Calculated properties

## As3 Ga5 S3 in Pmm2, orthorhombic, antisite arsenic on the gallium sublattice, at (0, 0, 0), Wyckoff 1a
r2SCAN with HSE06 band edges results
remark: further charges may be stable
number of unpaired electrons (q = +2): 0.00
number of unpaired electrons (q = +1): 1
number of unpaired electrons (q = 0): 0.00

## As1 Ge1 Se1 in Pnna, orthorhombic, (001) surface, terminated by 2 Se over 2 As
r2SCAN+rVV10 results
outward relaxation of surface Se atoms relative to the slab center: 0.03 angstrom

## Ag2 Fe1 S4 Sn1 in I4̄2m, tetragonal
DFT (r2SCAN) results
E_form: -0.38 eV atom⁻¹
measured: formation enthalpy -345.3 kJ/mol, or -0.4473 eV/atom (powder, 298 K, solid-state EMF at 450-514 K)

## corundum-type Mg₄Ta₂O₉, (101̄0) surface, terminated by Mg₂O₂ over O, from the bulk band edges
DFT (r2SCAN) results
E_vac − E_VBM: 6.38 eV

## C3 S2 Y6 in C2/m, monoclinic, (001) surface, terminated by 3 Y over 3 C
DFT (r2SCAN) results
work function Φ: 3.61 eV

## B2 La1 Os2 in Fddd, orthorhombic, (111) surface, terminated by La over B
DFT (r2SCAN) results
work function Φ: 2.97 eV

## spinel trisilicon tetranitride, (100) surface, terminated by a half layer of Si over Si₂N₄, from the bulk band edges
DFT (r2SCAN) results
E_vac − E_VBM: 7.09 eV

## BiCoO(AsO4) in P-1, (010) surface, ending in half a plane of O over Co
r2SCAN+U results
occupied surface-state energy relative to the VBM: 0.13 eV
E_CBM − E_SS (lowest unoccupied surface state): 0.23 eV
directionally averaged tensile surface stress: -0.5 N/m

## zinc-blende ZnS in F4̄3m, cubic, antisite sulfur on the zinc sublattice
DD-RSH-CAM results
double acceptor level (2-/-) above E_v: 2.86 eV
double acceptor level (2-/-) below E_c: 1.23 eV

## C₃H₈Cl₅N₂NaO₂Os in P1̄, triclinic, (100) surface, terminated by H over H, C (out of CHN), N (out of HNClO), Cl, C, HClO (out of HNClO), H, HN (out of CHN), C, NaOs and H
r2SCAN+rVV10 results
outward relaxation of surface H atoms relative to the slab center: -1.41 angstrom

## Mg1 N2 Zr1 in R3̄m, rhombohedral, missing nitrogen atom
r2SCAN with HSE06 band edges results
remark: further charges may be stable
FWHM at 300 K of the luminescence from electron capture by a centre of charge +3: 0.48 eV

## Ba1 O12 Sr2 Y6 in P6̄, hexagonal, (112̄0) surface, terminated by a half layer of BaSr₂ over 2 O and O
DFT (r2SCAN) results
average surface formation energy: 1.04 J m⁻²
occupied surface-state energy relative to the VBM: 0.24 eV
E_CBM − E_SS (lowest unoccupied surface state): 0.65 eV
directionally averaged mean tensile surface stress f: 0.9 N/m

## beta-iron monoselenide in P4/nmm, tetragonal, neutral missing selenium atom, Se-rich growth conditions
r2SCAN+rVV10 results
unrelaxed E_form: 3.90 eV
Δμ_tot: 0.0 μB

## Ca3 Hf1 N6 Zr2 in C2/m, monoclinic, aluminum-for-hafnium substitution, under the most favorable growth conditions for the defect
r2SCAN with HSE06 band edges results
energy of defect formation with the Fermi level at the gap centre: 2.42 eV

## C3 In2 N6 in R3̄c, rhombohedral, magnesium-for-indium substitution
r2SCAN with HSE06 band edges results
remark: further charges may be stable
E_ZPL (electron capture, initial charge 0): 2.51 eV
E_rel (e⁻ capture at q = 0): 0.67 eV
mean energy of the phonons coupled to electron capture by a center of charge 0: 60 meV
Huang–Rhys factor (lower bound) for electron capture in the 0 charge state: 11.3
classical electron capture barrier for charge state 0: 1.25 eV
free-to-bound emission peak (radiative electron capture, initial q = 0): 1.84 eV

## GdFeO3-type YTiO₃
r2SCAN+U results
mean atomic volume: 11.6 Å^3/atom
measured: volume 11.47 Å³/atom (127 K, diffraction)